DFT results

crystal & symmetry & case & method & result & expt. \\
\hline
Ni2FeO4H & Pm & - & r²SCAN+U & largest atomic magnetic moment 3.79 Bohr magnetons; magnetic polarization J 0.16 T; ferromagnetic stabilization energy relative to the lowest competing magnetic order -93 meV per magnetic atom & - \\
CaCrO3 & Pnma & - & r²SCAN+U & ρ 4.44 g/cm3; signed distance to the hull of all other phases (positive above) 45 meV per atom & - \\
LiSiBO4 & P3121 & - & r²SCAN & r2SCAN-calculated ε_inf 2.54 & - \\
WNa3Br6 & R-3 & - & r²SCAN+rVV10 & volume 28.0 A^3/atom & - \\
PaBiBa2O6 & Fm-3m & - & r²SCAN & ρ 7.52 g/cm3; signed distance to the hull of all other phases (positive above) 64 meV per atom; E_coh 5.89 eV/atom & - \\
CdLi2Cl4 & P21/m & compare: mixture & RPBE against the same mixture & RPBE reaction energy for formation from the competing phases 13 meV per atom & - \\
GdKTe4 & P4/nbm & - & r²SCAN+rVV10 & heat of formation -1.10 eV/atom & - \\
Ti2Tl2F9 & P1 & - & r²SCAN+U & largest atomic magnetic moment 0.65 Bohr magnetons; magnetic polarization J 0.05 T; ferromagnetic stabilization energy relative to the lowest competing magnetic order 1 meV per magnetic atom & - \\
HgSO4 & Pmn21 & - & r²SCAN & net magnetization 0.00 μ_B/atom & - \\
FeF3 & C2 & - & r²SCAN+U & volume 12.5 A^3/atom & FeF3 (R-3c): volume 12.98 Å³/atom (diffraction) \\
Rh8Ca3B6 & Fmmm & - & GGA-PBE & shear modulus G 88.2 GPa; tensile modulus 225 GPa & - \\
Na3Li3Al2P4 & Pmm2 & - & HSE & calculated direct band gap 2.12 eV & - \\